Calculated properties

cubic cadmium(II) fluoride by PBEsol → softest optical mode frequency at q = 0 (negative if unstable) 218.0 1/cm, lattice thermal conductivity at 300 K, averaged over x, y and z 3.783 W/m-K, Tr(κL)/3 at 300 K with zero isotopic mass variance 3.792 W/m-K [experimental value: thermal conductivity 4.4 W/(m K) (300 K, steady-state longitudinal heat flow)]
trigonal calcium magnesium phosphide (CaMg2P2) in P-3m1 by LDA → V/N 20.5 Å3/atom
Mg3S2 in R32 by PBEsol (remark: doubtful: the cell is unstable against strain in DFT) → elastic constant C11 69.75 GPa, elastic constant C12 44.09 GPa, elastic constant C13 20.33 GPa, elastic constant C33 126.5 GPa, elastic constant C44 -55.22 GPa
vacancy-ordered double perovskite cesium hexaiodotellurate, pressure: 1.5 GPa by r²SCAN → cell length a 11.50 Å, ρ_calc 5.038 g/cc, avg. NN distance rNN 3.181 Å, minimum first-shell coordination distance d_min of Te 2.927 Å, maximum distance from Te to its first-shell neighbors 2.927 Å, volume change -9.563 % [experimental value: Cs2TeI6 (Fm-3m) at ambient pressure: a = 11.589 Å (10 K, time-of-flight neutron powder diffraction); Cs2TeI6 (K2PtCl6 type, Fm-3m) at ambient pressure: density 4.83 g/cm³ (calculated from X-ray cell, X-ray powder diffraction)]
CdZn3O4 in P-43m by PBEsol (remark: without LO-TO splitting) → highest Γ-point phonon frequency 512 1/cm
rock-salt tin(II) telluride by PBE → longitudinal sound velocity vl (polycrystalline) 3.285 km s⁻¹, polycrystalline shear wave velocity 1.880 km s⁻¹, ΘD (elastic) 194.4 K [experimental value: longitudinal speed of sound 3250 m/s (ultrasonic pulse echo), transverse speed of sound 1838 m/s, or 1.838 km/s, Debye temperature 170.5 K (NaCl structure, from elastic constants, from room-temperature elastic constants)]
cadmium telluride (CdTe), pressure: 3 GPa by WC → calculated minimum vertical band gap 0.903 eV [experimental value: CdTe (F-43m) at ambient pressure: band gap 1.5 eV (bulk)]
rutile germania in P42/mnm by r²SCAN → V/N 9.4 Å3/atom [experimental value: volume 9.26 Å³/atom (diffraction)]
tetragonal tantalum niobium carbide (Ta3NbC4) in P4/mmm by r²SCAN → bulk elastic modulus 333 GPa
rhombohedral BTO by PBE → me* 0.94 m₀ [experimental value: BaTiO3 (P4mm): electron mass 6.5 m_e (n-type)]
cubic tin lead telluride (SnPb3Te4) in Pm-3m by PET-OMAD-S (machine-learned potential) → heat of formation -0.35 eV/atom
InTe in Fm-3m by PW91 → D(E) averaged from about 0.2 eV below to about 0.2 eV above EF 0.499 states/eV per atom, mean Fermi velocity ⟨vF⟩ 9.318 10⁵ m/s